Compound; Symmetry; System; measured; Functional; Remark; Result
Ga4Mn3; C2/m; -; -; r2SCAN; the magnetic order is undecided; net magnetization 0.00 μB/atom
Pt2La2O5; P42/m; -; -; r2SCAN; -; ε_∞ (r2SCAN) 6.58
Pt2NiP6; P-3; -; -; r2SCAN; -; net magnetization 0.00 μB/atom
CsBa3CN5F4; P-42m; -; -; r2SCAN+rVV10; -; calculated E_g 3.17 eV
Bi10Cu11Sb2S23; Pm; -; -; r2SCAN; -; "ρ_calc 6.01 g/cm³; energy above the lowest-energy combination of other phases 38 meV atom⁻¹; crystal binding energy relative to isolated atoms 3.34 eV atom⁻¹; N(E_F) 0.10 per eV per atom"
SiOSe; Pnma; -; -; r2SCAN+rVV10; -; "STH binding energy 0.12 eV; single-particle level of the hole polaron measured from the VBM 0.51 eV"
MgSeO4·2H2O; R3; -; -; r2SCAN; -; bulk modulus B_0 38 GPa
KLa2AgTe4; P21/c; -; -; r2SCAN; -; net magnetization 0.00 μB/atom
BiNaCs2Cl6; Fm-3m; -; volume 31.87 Å³/atom (298 K, diffraction); r2SCAN+rVV10; -; V/N 31.2 Å³/atom
ThSc8N9; P-31m; -; -; r2SCAN; -; net magnetization 0.00 μB/atom
Mo2PtO8; P213; -; -; HSE06; -; net magnetization 0.00 μB/atom
AlScSr3N4; Pnna; (001) facet; -; r2SCAN+rVV10; -; IP 2.65 eV
GaBeHgCuTe4; I-4; -; -; HSE06 with spin-orbit coupling; -; "E_g,dir − E_g (HSE06+SOC) 0.00 eV; SOC-induced band gap narrowing (HSE06) 0.27 eV"
PtTe8; C2/m; (001) facet; -; r2SCAN+rVV10; -; IP 4.37 eV
BiMg2AlMo6O24; Pc; -; -; HSE06; -; calculated smallest direct band-gap energy E_g,dir 3.15 eV
In3Ga5O12; Ia-3d; -; -; r2SCAN; -; bulk modulus B_0 169 GPa
Ta5Ti16LiC14O9; P1; -; -; r2SCAN; -; V/N 10.7 Å³/atom
NiBi2O4; P4/ncc; (001) facet, spin-unpolarized; -; r2SCAN+U; -; specific surface energy 0.52 J m⁻²
TiMgO2; P63/mmc; -; -; HSE06; -; calculated E_g 1.72 eV
CuSbN2F6; Pnma; -; -; HSE06; -; "calculated smallest direct band-gap energy E_g,dir 3.79 eV; calculated E_g (with SOC) 3.72 eV"
Hf6O14C; P-1; -; -; PBEsol; -; "ρ_calc 9.03 g/cm³; energy above the lowest-energy combination of other phases 38 meV atom⁻¹"
Ga2Ta3Si4; Fddd; (331) facet; -; r2SCAN; -; E_vac − E_F 4.44 eV
Al3AgSc; Cmmm; (110) facet; -; r2SCAN; -; E_vac − E_F 4.08 eV
SnSc2Sm2SiO; C2/m; -; -; r2SCAN; 4f moments left out; net magnetization 0.23 μB/atom